Compound; Symmetry; System; Theory; Remark; Result; lab value
monoclinic ordered MoSe1.25S0.75; Cm; uniaxial strain ∥ [010]: +1%, transverse dimensions constant; r2SCAN+D3(BJ); -; "mean NN distance 2.453 angstrom; minimum distance from Mo to its nearest neighbors 2.398 angstrom; maximum distance from Mo to its first-shell neighbors 2.535 angstrom"; -
SbInSeTe2; -; 2D form; PW91; doubtful; CBM depth below vacuum 4.05 eV; -
trigonal HfZr2WN4; P3m1; under 4.5 GPa pressure; GGA-PBE; -; "lattice parameter a 3.065 angstrom; unit-cell parameter c 11.13 angstrom; ρ 11.02 g/cm3; mean NN distance 2.204 angstrom; average Zr-site bond length (6 nearest neighbors) 2.283 angstrom"; -
cubic K2TeCl6; -; -; GGA-PBEsol; -; volume per atom 28.0 Å³ per atom; volume 28.96 Å³/atom (diffraction)
monoclinic Sr2ZnWO6; P2_1/c; +0.75% [010] uniaxial strain; GGA-PBEsol; -; volume per atom 12.5 Å³ per atom; unstrained Sr2ZnWO6 (P21/c): volume 12.52 Å³/atom (diffraction)
rhombohedral ordered Ge0.2Si0.8C; R3m; -; GFN1-xTB (tight binding); -; compression modulus 197 GPa; -
tetragonal TiNb3CN3; P4/mmm; -; r2SCAN meta-GGA; -; ΔHf -1.22 eV/atom; -
tetragonal TiNbC2; P4/mmm; under 3 GPa pressure; revPBE; -; calculated band gap 0.00 eV; -
orthorhombic KYHf2O6; Amm2; keeping the KLaHf2O6 lattice; SCAN; -; hole effective mass (harmonic mean over directions) 1.571 m₀; -
Ga2AlN3; I-4m2; -; GGA-PBEsol; -; compression modulus 193 GPa; -
trigonal Ga3Al3PAs5; P3m1; -; r2SCAN meta-GGA; without LO-TO splitting; highest optical phonon frequency at Γ 440 cm⁻¹; -
tetragonal CsPb2Cl5; I4/mcm; under 3 GPa pressure; r2SCAN0; -; calculated Eg (direct) 5.894 eV; -
rhombohedral KLi6Sc; R-3m; -; PET-OMat-S (machine-learned potential); -; "Voigt–Reuss–Hill shear modulus 4.31 GPa; polycrystalline Young's modulus (Hill) 11.28 GPa; stiffness matrix element C11 18.65 GPa; stiffness matrix element C12 9.43 GPa; stiffness matrix element C13 6.88 GPa; stiffness matrix element C33 10.22 GPa"; -
HfSi3CGe3; Pmm2; -1% biaxial strain in the (100) plane; GGA-PBEsol; -; "lattice parameter a 3.897 angstrom; cell parameter along the b axis 7.102 angstrom; unit-cell parameter c 5.505 angstrom; ρ 5.369 g/cm3; mean NN distance 2.170 angstrom; minimum distance from Hf to its nearest neighbors 2.171 angstrom"; -
zinc-blende InP; F-43m; +0.5% biaxial strain in the (001) plane; GGA-PBE; -; volume per atom 26.6 Å³ per atom; unstrained InP (F-43m): volume 25.27 Å³/atom (diffraction)
Nb2Se5; I4/mmm; at 2 GPa; GGA-PBE; -; N(E) within ~0.2 eV of EF 0.512 states/eV per atom; -
cubic Al2Pb; Fm-3m; -; GGA-PBE; doubtful: the cell is unstable against strain in DFT; "stiffness matrix element C11 25.77 GPa; stiffness matrix element C12 42.42 GPa; stiffness matrix element C44 -7.90 GPa"; -
tetragonal VNbC2; P4/mmm; -; PET-OMAD-S (machine-learned potential); -; volume per atom 10.0 Å³ per atom; -
tetragonal ordered Cs0.5K0.5F; P4/mmm; -; GGA-PBE; without LO-TO splitting; highest optical phonon frequency at Γ 192 cm⁻¹; -
tetragonal LaNi2Sn2; I4/mmm; -; r2SCAN meta-GGA; -; ΔHf -0.55 eV/atom; -
tetragonal YNbO4; P-4m2; under 5 GPa pressure; r2SCAN meta-GGA; -; "lattice parameter a 3.547 angstrom; unit-cell parameter c 5.324 angstrom; ρ 6.093 g/cm3; mean NN distance 2.089 angstrom; minimum distance from Nb to its nearest neighbors 2.015 angstrom; maximum distance from Nb to its first-shell neighbors 2.015 angstrom"; YNbO4 (C2/c) at ambient pressure: density 5.52 g/cm³
α-Ti; P6_3/mmc; -; r2SCAN meta-GGA; -; lowest zone-centre optic mode frequency (negative when imaginary) 147.2 cm⁻¹; -
GeS; -; 2D form, keeping the GeSe lattice; GLLB-SC; -; calculated band gap 2.65 eV; -
hexagonal Al4AsPSe3; P-6m2; -; PBE+D3(BJ); doubtful: it includes the strain energy of another functional's geometry; ΔHf -0.23 eV/atom; -